hexagonal GeSb2Te4: calculated and measured properties

### Debye temperature
| source | value | notes |
|---|---|---|
| measured | 164 K | trigonal layered septuple-layer structure with Ge/Sb site disorder, single crystal, calorimetric, low-temperature heat capacity fit |
| r2SCAN+rVV10 | 205 K | calculated |

### Lattice constant a
| source | value | notes |
|---|---|---|
| measured | 4.25 Å | trigonal |
| rev-vdW-DF2 | 4.287 Å | calculated |
| PBE | 4.324 Å | calculated |
| rVV10 | 4.366 Å | calculated |

### Density
| source | value | notes |
|---|---|---|
| measured | 6.467 g/cm³ | stable, layered, calculated from lattice parameters |
| r2SCAN+D4 | 6.29 g/cm³ | calculated |
| optB86b-vdW | 6.33 g/cm³ | calculated |
| r2SCAN+rVV10 | 6.33 g/cm³ | calculated |
| r2SCAN | 6.12 g/cm³ | calculated |
| rev-vdW-DF2 | 6.307 g/cm³ | calculated |
| rVV10 | 6.033 g/cm³ | calculated |
| r2SCAN+U+rVV10 | 6.33 g/cm³ | calculated |
| vdW-DF3-opt2 | 6.34 g/cm³ | calculated |
| PBE | 6.453 g/cm³ | calculated |

### Formation energy
| source | value | notes |
|---|---|---|
| measured | -79.14 kJ/mol, or -0.1172 eV/atom | formation enthalpy, layered tetradymite-like, 298 K, silver-saturated, extrapolated from 455-505 K, EMF of galvanic cells |
| PET-MAD-S 1.6 (machine-learned potential) | 0.033 eV/atom | calculated |
| rev-vdW-DF2 | -0.111 eV/atom | calculated |
| optB86b-vdW | -0.112 eV/atom | calculated |
| r2SCAN+D4 | -0.099 eV/atom | calculated |
| rVV10 | -0.117 eV/atom | calculated |
| vdW-DF3-opt2 | -0.111 eV/atom | calculated |
| LDA | -0.104 eV/atom | calculated |
| r2SCAN+rVV10 | -0.105 eV/atom | calculated |
| r2SCAN | -0.097 eV/atom | calculated |
| PBE | 0.005 eV/atom | calculated |
| MACE-MPA-0 (machine-learned potential) | -0.026 eV/atom | calculated |
| PBEsol | -0.022 eV/atom | calculated |
| r2SCAN+U+rVV10 | -0.105 eV/atom | calculated |

### Lattice constant c
| source | value | notes |
|---|---|---|
| measured | 41 Å | trigonal |
| measured | 41.13 Å | 21-layer polytype, powder, X-ray diffraction |
| rev-vdW-DF2 | 39.32 Å | calculated |
| rVV10 | 41.34 Å | calculated |
| PBE | 39.4 Å | calculated |